Simulation summary

When Cu2AgI4 (space group #111) (biaxial ε∥ = +1.2%, (001) plane) is calculated with r²SCAN+SOC, the theoretical energy gap is 0.0 eV. We ran DD-RSH-CAM+SOC on HfZn2O4 (space group #12) (biaxial ε∥ = +0.5%, (010) plane) and found that its theoretical energy gap is 6.1 eV. We ran HISS on Ga4InSb5 (space group #160) and found that its theoretical energy gap is 0.7 eV. We ran SCAN0 on ZnMg2I6 (space group #12) and found that its theoretical energy gap is 4.4 eV. When AuB (space group #129) (constrained to the IrB lattice) is calculated with HSEsol, the theoretical energy gap is 0.0 eV. We ran DFT-HSE06 on stannite-type CdCu2GeTe4 and found that its theoretical energy gap is 0.7 eV. When Ga7P2N2Sb3 (space group #160) is calculated with DFT (LDA), the theoretical energy gap is 0.0 eV. We ran HSE12 on Zr2Hf2Se7Te (space group #6) and found that its theoretical energy gap is 0.6 eV. We ran BEEF-vdW on Al4Se3S2 (space group C2/m) (on the lattice of In4Se3S2) and found that its theoretical energy gap is 0.0 eV. When Mo2CSi (space group #25) is calculated with LAK, the theoretical energy gap is 0.0 eV. When Rb2SeBr4 (space group #139) (biaxial ε∥ = -1%, (110) plane) is calculated with DD-RSH-CAM, the theoretical energy gap is 4.3 eV. We ran DFT (LDA) on CrB-type HfAl (space group Cmcm) and found that its theoretical energy gap is 0.0 eV. When Ag2PtHf (space group #139) (constrained to the HfPtPd2 lattice) is calculated with HISS, the theoretical energy gap is 0.0 eV. We ran HISS on Ni2In2SnSb (space group P-4m2) (on the lattice of Au2In2SnSb) and found that its theoretical energy gap is 0.0 eV. In the lab, GaInP2 (alloy, F-43m) shows a band gap of 1.9 eV (295 K). When GaInP2 (space group #160) is calculated with HISS, the theoretical energy gap is 2.1 eV. We ran DFT-HSE06 on ZrSeTe (space group #12) (uniaxial [100] strain of -0.8%) (remark: doubtful) and found that its theoretical energy gap is 0.2 eV. When ZnAgNiY (space group #160) is calculated with DFT-HSE06, the theoretical energy gap is 0.0 eV. When In4ScLuS8 (space group #12) ((010) plane strained biaxially by -3%, remaining dimensions unchanged) is calculated with DFT-PBEsol, the theoretical energy gap is 0.0 eV. Experimentally, Ta2O5 (phase not stated) has a band gap of 4.2 eV (300 K). When tantala (space group #55) is calculated with r²SCAN0, the theoretical energy gap is 5.6 eV. When Ca2PF (space group #59) is calculated with r²SCANh, the theoretical energy gap is 2.0 eV. When AlB5N6 (space group P3m1) is calculated with revTPSS, the theoretical energy gap is 3.3 eV. When SnLa2Si3Sb2 (space group #69) is calculated with DFT-HSE06, the theoretical energy gap is 0.0 eV. When Al2GaN3 (alloy, P63mc) is measured, the band gap is 4.87 eV (film, optical transmittance and reflectance). When Al2GaN3 (space group #71) (under 6 GPa) is calculated with DSH, the theoretical energy gap is 5.0 eV. When Zn2WTi5 (space group #139) is calculated with vdW-DF3-opt1, the theoretical energy gap is 0.0 eV.